Simulation summary

compound  space group  case  theory  calculated Eg^dir [eV]  measured
Al2GaN3  I4/mmm  -  PBEsol0  5.627  Al2GaN3 (alloy, P63mc): band gap = 4.87 eV (film, optical transmittance and reflectance)
B1 barium sulphide  -  -2.4% isotropic strain within the (110) plane  GW (G0W0@PBE)  3.362  unstrained BaS (NaCl type, Fm-3m): smallest direct gap = 3.94 eV (single crystal, 2 K, direct gap at X point)
ScAlN2  P-4m2  +1% biaxial strain in the (001) plane  r2SCAN  3.353  -
NaNCO  R3m  +1.2% isotropic strain within the (0001) plane  WC  4.699  -
Li3Sb  Fm-3m  -0.75% uniaxial strain along [111]  PBE  2.323  Li3Sb (Fm-3m): smallest direct gap = 3.1 eV (film, optical)
wurtzite ZnS  P63mc  at 2.5 GPa  HSE06@PBE  3.621  ZnS (2H, P63mc) at ambient pressure: band gap = 3.91 eV (2 K, gap at Gamma)
alpha-magnesium antimonide  -  [11-20] axis strained uniaxially by -2%  r2SCAN  1.759  -
zinc metagermanate (ZnGeO3)  R-3c  -  LDA  1.349  -
rhombohedral yttrium oxyfluoride  -  -  HSE06  6.745  band gap = 7.2 eV (powder)
B2NAs  P-4m2  under 3 GPa pressure  GFN1-xTB (tight binding)  2.302  -
YInN2  P-4m2  -  PBE0  3.175  -
MgBe2P2  P-3m1  -  optB88-vdW  2.886  -
Al2PSb  P-4m2  [100] axis strained uniaxially by +1%  PBEsol0  1.840  -
antifluorite lithia  -  -  PBE0@PBE  7.795  -
wurtzite cadmium(II) sulfide  -  -  LDA  0.949  band gap = 2.5 eV
rock-salt SrO  Fm-3m  -3% biaxial strain in the (001) plane, other dimensions held  GLLB-SC  6.617  unstrained SrO (NaCl type, Fm-3m): smallest direct gap = 5.79 eV (single crystal, 2 K, direct gap at X point)